Calculated properties

1. wurtzite ZnO [P63mc], Mg on Zn's site next to S on O's site: HSE06 defect magnetic moment μ in the q = +2 state 0 Bohr magnetons, defect magnetic moment μ in the q = 0 state 0 Bohr magnetons
2. PbFCl-type SrClF, V_Cl: r²SCAN with HSE06 band edges (0/+1) CTL above the VBM 5.53 eV, (0/+1) CTL below the CBM 1.84 eV, (-1/0) CTL above the VBM 6.60 eV, (-1/0) CTL below the CBM 0.76 eV
3. MgSnB2O6 [R-3, No. 148], F_O: r²SCAN with HSE06 band edges number of unpaired spins in charge state +1 0.00, number of unpaired spins in charge state 0 1, number of unpaired spins in charge state -1 0.00
4. HfO2, V_O^0 (on the site with bonds of Hf 2.04, Hf 2.05, Hf 2.14 Å), monoclinic, neutral: CCSD(T) embedded in RPA+ (remark: this method missed its lab check) formation energy with the chemical potential set to half the energy of a free O2 molecule 7.09 eV
5. orthorhombic SnSe(100) surface [Pnma, No. 62], Sn-terminated, with Se beneath, from the bulk band edges: r²SCAN+rVV10 ionization potential 4.63 eV; vs experimental value: ionisation energy = 4.92 eV (orthorhombic (GeS-type, Pnma), (100) face, XPS secondary cut-off)
6. FeSr4SbO8(110) surface [Cmmm, No. 65], terminated by half a layer of Fe, with Sr beneath: r²SCAN+U μ_loc (topmost Fe atoms) 3.45 Bohr magnetons
7. Y5Ge2O12 [C2/m, No. 12], Ge–Y antisite pair, charge: 0: r²SCAN energy cost of swapping two nearby atoms 2.62 eV
8. WLu2O6 [P2/c, No. 13]: r²SCAN first-neighbor distance r(W–O) 1.84 Å, first-neighbor distance r(Lu–O) 2.19 Å
9. rutile TiO2 [P4_2/mnm, No. 136]: r²SCAN E_f -3.31 eV per atom; vs experimental value: formation enthalpy = -943.9 kJ/mol (298 K, CODATA review of thermochemical data)
10. Co21GeWB6 [Fm-3m], random alloy: r²SCAN mean nearest-neighbour Co–Ge distance 2.34 Å, mean nearest-neighbour Co–W distance 2.38 Å
11. Al3.5Co0.5C3 [R-3m, No. 166], configurationally random alloy: r²SCAN mean nearest-neighbour Al–C distance 2.05 Å, mean nearest-neighbour Co–C distance 2.05 Å
12. CdMgSi2P4(101) surface [I-4, No. 82], terminated by half a layer of Cd, with P beneath, from the bulk band edges: r²SCAN ionization potential 5.85 eV
13. InDy3S6(110) surface [Pnnm, No. 58], terminated by S (out of In2S4), with S beneath, from the bulk band edges: r²SCAN (remark: 4f levels left out) CBM depth below vacuum 4.67 eV
14. zinc-blende GaAs [F-43m], Sn on Ga's site next to interstitial H: r²SCAN metastable (+1/+2) CTL above the VBM 0.54 eV, metastable (0/+1) CTL above the VBM -0.08 eV
15. Ca2NBr(0001) surface [R-3m, No. 166], terminated by half a layer of Br, with Ca beneath: r²SCAN surface energy 0.54 J m⁻²
16. SixTc1−xC (x = 0.867) [F-43m, No. 216], configurationally random alloy: r²SCAN E_f -0.06 eV per atom
17. NdKS2 [R-3m, No. 166], Pm_Nd: r²SCAN+rVV10 with HSE06 band edges (remark: 4f levels left out) (0/+1) CTL above the VBM 0.04 eV, (0/+1) CTL below the CBM 3.09 eV
18. Pt5SnP [P4/mmm], (001) surface, ending in half a plane of P over 2 Pt: r²SCAN work function φ 5.67 eV
19. AgYTe2 [P-42_1m, No. 113], Fe_Y: r²SCAN+rVV10 with HSE06 band edges (remark: further charges may be stable) number of unpaired spins in charge state 0 5, number of unpaired spins in charge state -1 4, number of unpaired spins in charge state -2 3
20. C49-TiSi2, dilute-limit Sb incorporation: r²SCAN (remark: it replaces Si; with a chemical potential of -0.05 eV for the replaced atom) solution enthalpy referenced to the pure solute element 1.58 eV
21. Al2GeSe [I-42d], Al vacancy: HSE06 (remark: further charges may be stable) (-1/+1) CTL above the VBM 0.72 eV, (-1/+1) CTL below the CBM 1.10 eV, (-2/-1) CTL above the VBM 1.56 eV, (-2/-1) CTL below the CBM 0.25 eV
22. BaSrSi [Pnma], (100) surface, ending in Ba over Sr: r²SCAN (remark: The ionisation energy lies outside the usual range, so it may be wrong) surface energy 0.54 J m⁻²
23. Ni7Ge4(103) surface [Imm2, No. 44], Ge-terminated, with Ni7Ge3 beneath: r²SCAN work function φ 4.91 eV
24. BaAgSF [P4/nmm], K on Ba's site: DD-RSH-CAM (-1/0) CTL above the VBM 0.07 eV, (-1/0) CTL below the CBM 3.28 eV